DFT results

1. MnV2Se4S2 (R3m): DFT-HSE06 calculated band gap 0.00 eV
2. triclinic Fe3O24P6TiV2 (P1): DFT-HSE06 calculated band gap 1.18 eV
3. orthorhombic Au2Sn (Pnma): DFT-HSE06 calculated band gap 0.00 eV
4. monoclinic OTe2Y2 (C2/m): r²SCAN+rVV10 calculated band gap 0.48 eV
5. cubic AgF6InTl2 (Fm-3m): DFT-r2SCAN calculated band gap 2.61 eV
6. monoclinic Cr2CsO8Ti (C2/m): r²SCAN+U calculated band gap 0.00 eV
7. orthorhombic AgCrSe4Ti (Ima2): DFT-HSE06 calculated band gap 0.57 eV
8. cubic CdI8Li6 (Fm-3m): DFT-HSE06 calculated band gap 3.25 eV
9. cubic K2SiF6 (Fm-3m): DFT-HSE06 calculated band gap 9.91 eV [observed: optical gap = 9.6 eV (powder, 7.3 K, exciton peak in synchrotron VUV luminescence excitation spectrum)]
10. monoclinic Cl4KMgNa (P21/m): DFT-HSE06 calculated band gap 6.35 eV
11. triclinic Bi3O7Sb (P-1): DFT-HSE06 calculated band gap 3.53 eV [observed: band gap = 2.71 eV (powder, UV-vis diffuse reflectance)]
12. hexagonal AlC2Nb4P (P-6m2): DFT-r2SCAN calculated band gap 0.00 eV